Calculated properties

Task: estimate the PBE result for MgZn4O5 (R-3m).
Answer: lattice parameter along the a axis 3.057 Å, lattice parameter c 37.38 Å, calculated density 6.026 g/cm^3, mean nearest-neighbour (NN) spacing 2.154 Å, minimum first-shell distance around Zn 2.165 Å and longest Zn bond length in the first coordination shell 2.176 Å

Task: estimate the GLLB-SC result for Cd₃STe₂ (Cm) (at p = 1 GPa).
Answer: calculated VBM–CBM gap 0.94 eV

Task: estimate the SevenNet-l3i5 (machine-learned potential) result for cesium lead iodide (CsPbI₃) (I4/mcm) (ε_[100] = +3.6%, uniaxial).
Answer: total energy per atom referenced to zero strain 1.665 meV/atom and uniaxial normal stress (compression negative) 0.307 GPa

Experiment gives LiBr (Fm-3m) a volume of 20.81 Å³/atom (diffraction).
Task: estimate the PBE+D3 result for rock-salt lithium bromide.
Answer: mean atomic volume 20.1 Å³/atom

Q: What does PBE+rVV10L give for ReTi₂WS₈ (P6̄m2)?
A: The total magnetic moment per atom is 0.04 μ_B/atom.

Q: What does PET-MAD-S 1.6 (machine-learned potential) give for TaGaLiP₃ (Ama2)?
A: The mean atomic volume is 16.5 Å³/atom.

Q: What does PBE+U give for FeMn₃P₄O₁₆ (Pm)?
A: The E_form is -2.42 eV/atom.

Task: estimate the PBEsol result for Ti2NbVO8 (Pmmm).
Answer: total magnetic moment per atom 0.14 μ_B/atom

Experiment gives SiC (P63mc) a band gap of 3.26 eV (4H, indirect).
Q: What does GW (G0W0@PBEsol) give for 4H-silicon carbide?
A: The calculated VBM–CBM gap is 3.07 eV.

Task: estimate the PBEsol result for alumina (Al₂O₃) (R3m) (biaxially strained by -3% in the (0001) plane).
Answer: electron band mass 0.39 m₀

Task: estimate the PBE result for hexagonal close-packed nickel (remark: doubtful).
Answer: avg. Fermi velocity vF 2.184 10⁵ m/s

Task: estimate the MACE-MPA-0 (machine-learned potential) result for Ti₂ZrNbSi₈ (Amm2).
Answer: mean atomic volume 15.1 Å³/atom

Q: What does PBE give for WFeSr₃O₇ (I4mm) (+5.4% shear deformation between [001] and [110]) (remark: doubtful)?
A: The N(E) within ~0.4 eV of EF is 0.312 states/eV per atom and the degree of spin polarisation around EF is -47.14 %.

Task: estimate the PBEsol result for BaSrTi2O6 (Amm2).
Answer: electron band mass 0.63 m₀

Task: estimate the PBEsol+D3(BJ) result for LiNa₂F₃ (P3̄m1) (biaxially strained by -2% in the (0001) plane).
Answer: total energy per atom referenced to zero strain 2.974 meV/atom and average in-plane stress (tensile positive) -2.443 GPa

Q: What does PBE+D3 give for Ge₄N₄OS (Cm) (ε_[010] = +1%, uniaxial)?
A: The electron band mass is 0.29 m₀.